DFT results

PBE gives Sn3Zn3As4 (space group P-42m) (at 2 GPa) a calculated band-gap energy of 0.00 eV. PBEsol gives Li2AgIn (space group F-43m) an atomic volume of 17.0 A^3/atom. In the lab, it shows a volume of 17.74 Å³/atom (diffraction).